When AsSeI in P21/c is calculated with r2SCAN+D3, the computed min. direct gap is 1.71 eV.
We ran revPBE on cubic Rb₂S and found that its computed min. direct gap is 2.35 eV.
We ran r2SCANh on high-temperature Ge₃Ru₂ and found that its computed min. direct gap is 0.85 eV. Experiment gives it a band gap of 0.34 eV (tetragonal (high-temperature), high-temperature phase, from resistivity, resistivity vs temperature).
When B₂CsNbO₆ in Pmn2₁, no. 31 (on the r2SCAN structure) is calculated with B3LYP, the computed min. direct gap is 5.41 eV.
When anglesite (PbSO4) in Pnma is calculated with r2SCAN, the computed min. direct gap is 4.94 eV.
We ran BEEF-vdW on zircon-type O₄VY and found that its computed min. direct gap is 2.91 eV. When it is measured, the band gap is 3.7 eV (phosphor host, Eu activated).
We ran DD-r2SCANH with spin-orbit coupling on In₂Te₃ in Imm2, no. 44 (on the r2SCAN+rVV10 structure) and found that its computed min. direct gap is 1.03 eV. When In2Te3 (F-43m) is measured, the smallest direct gap is 1.14 eV (298 K).
When blue vitriol (CuSO₄·5H₂O) is calculated with optB86b-vdW, the computed min. direct gap is 0.96 eV.
We ran r2SCANh on Ba₂GaTe₅Y in Cmc2₁, no. 36 and found that its computed min. direct gap is 1.25 eV. As measured, it has a band gap of 1.08 eV (powder, diffuse reflectance).
When alpha-Al2O3 in R-3c is calculated with revPBE, the computed min. direct gap is 5.73 eV. In the lab, it shows a band gap of 8.8 eV (α (sapphire)).
We ran optB88-vdW on orthorhombic LaO₃Sc and found that its computed min. direct gap is 3.92 eV. When LaO3Sc (Pnma) is measured, the band gap is 6.0 eV (onset of optical conductivity).
When argyrodite Ag₈GeS₆ (on the r2SCAN structure) is calculated with CAM-B3LYP, the computed min. direct gap is 4.23 eV. In the lab, Ag8GeS6 (Pna21) shows a band gap of 1.39 eV (single crystal, photocurrent quantum yield spectra).